Calculated properties

Crystal & Symmetry & Case & Theory & Remark & Basal-plane ρe-ph at 300 K [μΩ·cm] & c-axis electron-phonon resistivity at 300 K [μΩ·cm] & λe-ph & Mean free path of electrons at 300 K [nm] & measured \\
\hline
Ru3Pt & P-6m2 & at the lattice parameters of Ru3Cu & PBEsol & - & 7.418 & 13.59 & 0.363 & 7.675 & - \\
B2 YZn & - & -1.5% axial strain in the [001] direction & r2SCAN & - & 39.07 & 47.06 & 0.572 & 2.997 & unstrained YZn (β' (ordered beta-brass type), Pm-3m): resistivity 30 μΩ cm (single crystal, 298 K, approximate value) \\
gamma-TiAl & - & - & r2SCAN & - & 14.52 & 26.35 & 0.384 & 6.116 & TiAl (phase not stated): resistivity 48.5 μΩ cm (fused sample) \\
PtCoO2 & R-3m & - & PBEsol & doubtful & 2.551 & 2792 & 0.063 & 54.38 & resistivity 2.1 μΩ cm (delafossite, single crystal, in the basal plane, 295 K, four-probe a.c. transport), resistivity 1.82 μΩ cm (in the basal plane, 295 K, ion-beam-patterned bars) \\